Simulation summary

When a (110)-oriented slab of InP (about 8 Å thick, with N for the outermost P) is calculated with PBE0@PBE, the theoretical lowest direct band-gap energy E_dir is 0.896 eV.
When α-cristobalite GeO2(001) (space group P4_12_12) (9.0 Å film) is calculated with HSE06@PBE, the theoretical energy band gap is 4.1 eV. Measurements on bulk GeO2 (rutile, P42/mnm) find a band gap of 4.6 eV (single crystal, spectroscopic ellipsometry).
When ordered TaAs0.5P0.5(010) (space group Imm2) (3.4 Å film) is calculated with DFT-PBE, the electron affinity (EA) is 4.7 eV.
We ran DFT-PBE on SiC (space group Pm) and found that its density is 3.011 g/cm3, its average nearest-neighbour interatomic distance is 1.803 Å, its lattice parameter a is 5.439 Å, its lattice parameter b is 3.056 Å, its lattice constant c is 7.984 Å and its interaxial angle β in the conventional cell is 90.66 deg. Measurements on SiC (α (hexagonal), P63mc) find a density of 3.217 g/cm³.
We ran DFT-PBEsol on ordered Ga0.5Al0.5N(11-20) (space group P3m1) (7.9 Å film) and found that its electron affinity (EA) is 3.6 eV.
We ran PET-MAD-S 1.6 (machine-learned potential) on GaCl2(001) (space group Pnna) (14.2 Å film) and found that its γ_surf is 0.1 J/m².
When Sb(Te) in a sheet of ScTeI (25% Sb) is calculated with DFT-PBE (remark: doubtful), the E_vac − E_F is 5.5 eV.
We ran PBE+D3(BJ) on an isolated sheet of WSSe (space group P-3m1) (5 layers) (remark: doubtful) and found that its VBM depth below vacuum is 4.5 eV.
When neutral F(i) in TaWS2Se2 (space group P3m1) (24-atom cell) is calculated with DFT-PBEsol (remark: doubtful), the DOS near E_F (about ±0.4 eV) is 0.337 states/eV per atom.
When MoSi2-type CuZr2(001) (22.1 Å film) is calculated with DFT-PBEsol, the theoretical energy band gap is 0.0 eV. Measurements on bulk CuZr2 (I4/mmm) find a band gap of 0 eV (a metal, no gap).
When an isolated sheet of SnHfPtSe6 is calculated with MACE-MPA-0 (machine-learned potential) (remark: doubtful: the cell and its end members may not have kept one structure), the mixing energy relative to isostructural SnPt2Se6 and SnHf2Se6 sheets is 29.38 meV/atom.
We ran DFT-PBEsol on Al(Zn) (site 2 of 4) in MgZn2O3 (space group P3m1) (1 in 12) and found that its lattice parameter a is 3.252 Å, its lattice constant c is 15.49 Å, its average of the 4 shortest interatomic distances from the doping site is 1.807 Å and its volume change per atom is 0.089 %.